Compound; Symmetry; System; Functional; Remark; Result; experiment
KCu2VS4; Ama2; -; HSE06 hybrid DFT; -; computed bandgap energy 2.11 eV; -
NdCBr; C2/m, monoclinic; -; vdW-DF-cx; -; average volume per atom 23.6 A^3/atom; -
Th3MgC; Pm-3m, cubic; -; the RPA on the bulk modulus (on r2SCAN's orbitals); -; B0 (RPA) 84.8 GPa; -
TaRe; Pm-3m; compare: elements; RPBE; -; "GGA-RPBE atomic volume 16.63 A^3/atom; RPBE formation energy -0.419 eV per atom"; -
Cs2Sr3I8; C2/m, monoclinic; -; r2SCAN+rVV10; -; "volumetric mass density 3.67 g/cm^3; decomposition energy ΔEd (compound minus competing phases) 52 meV atom⁻¹; cohesive energy 3.32 eV per atom"; -
BaPtGe; P213; -; r2SCAN meta-GGA; -; magnetic moment per atom 0.00 μ_B/atom; -
glaserite-type K3Na(SeO4)2; P-3m1, trigonal; -; diffusion Monte Carlo on cohesion (with LDA's fixed nodes, against r2SCAN); -; diffusion Monte Carlo correction to the cohesive energy 0.00 eV per atom; -
perovskite LuNiO3; Pnma, orthorhombic; -; r2SCAN meta-GGA; -; "G 93 GPa; tensile modulus 243 GPa"; -
CuMgInTe3; Cm; -; r2SCAN meta-GGA; -; "volumetric mass density 5.14 g/cm^3; decomposition energy ΔEd (compound minus competing phases) 25 meV atom⁻¹; cohesive energy 3.04 eV per atom"; -
B1 YBi; -; -; r2SCAN with spin-orbit coupling; -; E_inv (r2SCAN, negative for inverted bands) -0.21 eV; -
LiZnP; F-43m; -; r2SCAN meta-GGA; -; formation energy -0.66 eV per atom; -
K6MnS4; P6_3mc, hexagonal; -; r2SCAN meta-GGA; -; average volume per atom 29.4 A^3/atom; volume = 29.33 Å³/atom (diffraction)
Ca4CdO5; C2/m, monoclinic; -; r2SCAN meta-GGA; -; clamped-ion permittivity ε∞ computed with the r2SCAN functional 3.81; -
cubic RbCaF3; -; -; AFQMC on the volume (with the RPA's size correction); -; "bulk modulus K calculated with AFQMC 58.3 GPa; V0 (AFQMC) 17.65 A^3/atom; relative change in cell volume on going from DFT to auxiliary-field QMC 0.2 %"; bulk modulus = 50 GPa (295 K, high-pressure neutron powder diffraction), volume = 17.56 Å³/atom (diffraction)
Cr3BO6; Pnma; -; r2SCAN meta-GGA; the magnetic order is undecided; magnetic moment per atom 0.00 μ_B/atom; -
Bi2Sn3Te6; R-3m, rhombohedral; -; HSE06 hybrid DFT; without spin-orbit coupling; computed bandgap energy 0.56 eV; -
stannite Cu2CdSnS4; I-42m; temperature: 300, doping: 20; a constant relaxation time in r2SCAN with spin-orbit coupling; -; "CRTA Seebeck coefficient α at an n-type carrier density of 10²⁰ cm⁻³ and 300 K -27 μV K⁻¹; p-type Seebeck coefficient S (CRTA, p = 10²⁰ cm⁻³, T = 300 K) 213 μV K⁻¹"; -
SrB2S4; R-3, rhombohedral; -; r2SCAN meta-GGA; -; average volume per atom 22.6 A^3/atom; volume = 21.93 Å³/atom (diffraction)
luzonite Cu3AsS4; -; -; HSE06 hybrid DFT; -; computed bandgap energy 1.18 eV; band gap = 1.2 eV
NaSCN; Pnma; (211) surface; r2SCAN+rVV10; -; E_surf 0.28 J/m^2; -
Y3RuO6; R-3; -; HSE06 hybrid DFT; -; computed bandgap energy 2.17 eV; -
tausonite (SrTiO3); -; -; r2SCAN meta-GGA; -; "G 122 GPa; tensile modulus 302 GPa"; shear modulus = 116.8 GPa, Young's modulus = 285 GPa
MnNi6Zn; P4/mmm, tetragonal; -; r2SCAN meta-GGA; -; "G 90 GPa; tensile modulus 233 GPa"; -
CaGdO2; I4_1/amd, tetragonal; -; r2SCAN meta-GGA; -; "G 83 GPa; tensile modulus 207 GPa"; -
chalcopyrite AuInTe2(110) surface; -; -; r2SCAN+rVV10; -; E_surf 0.32 J/m^2; -
TiAl3(116) surface; I4/mmm, tetragonal; -; r2SCAN meta-GGA; -; E_surf 1.67 J/m^2; -
RhAu8; I4/mmm, tetragonal; -; r2SCAN meta-GGA; -; computed bandgap energy 0.00 eV; -
Ca3AlSb3(101) surface; Pnma, orthorhombic; -; r2SCAN meta-GGA; -; E_surf 0.57 J/m^2; -
MnCrF5; C2/c, monoclinic; -; r2SCAN+U; the magnetic order is undecided; "maximum local magnetic moment 4.18 μB; saturation magnetization 1.031 T; energy of the lowest non-ferromagnetic order relative to the ferromagnetic state 0.0 meV per magnetic atom"; -
CaVSiO5; P2_1/c, monoclinic; -; HSE06 hybrid DFT; -; average volume per atom 11.3 A^3/atom; -
Li2CaGeO4; I-42m; -; HSE06 hybrid DFT; -; "computed Eg^dir 6.23 eV; volumetric mass density 3.63 g/cm^3; decomposition energy ΔEd (compound minus competing phases) -4 meV atom⁻¹"; -
ZrNiAl-type ErAgSn; -; -; r2SCAN meta-GGA; -; formation energy -0.62 eV per atom; -